First-principles data

BEEF-vdW run on cubic Laves phase ZrFe2 finished: unit cell dimension a = 7.078 angstrom [observed: a = 7.074 Å]
OFR2 run on B2 TiOs [Pm-3m] finished: unit cell dimension a = 3.068 angstrom [observed: a = 3.081 Å (B2)]
PBEsol run on NaSb [P21/c] finished: unit cell dimension a = 6.708 angstrom, length of lattice vector b = 6.323 angstrom, length of lattice vector c = 12.364 angstrom, unit-cell angle β = 117.29 degrees [observed: a = 6.8, b = 6.34, c = 12.48 Å (experimental cell quoted from Crystal Structures 1, on the paper's own axes)]
optB86b-vdW run on TiOCl [Pmmn] finished: unit cell dimension a = 3.233 angstrom, length of lattice vector b = 3.996 angstrom, length of lattice vector c = 7.492 angstrom [observed: a = 3.354 Å (295 K, powder X-ray Rietveld refinement, on the paper's own axes)]
OFR2 run on Cr3Si-type Mo3Al finished: unit cell dimension a = 4.929 angstrom [observed: a = 4.95 Å (A15)]
r2SCAN+D4 run on Hf2Au [I4/mmm] finished: unit cell dimension a = 3.223 angstrom, length of lattice vector c = 11.658 angstrom [observed: a = 3.231, c = 11.606 Å (C11b)]
rVV10 run on La5Si3 [I4/mcm] finished: unit cell dimension a = 8.060 angstrom, length of lattice vector c = 14.027 angstrom [observed: a = 7.95, c = 14.04 Å (Cr5B3 type)]
r2SCAN+D3 run on zinc-blende GaP [F-43m] finished: unit cell dimension a = 5.428 angstrom [observed: a = 5.45 Å (zincblende, table headed low temperature)]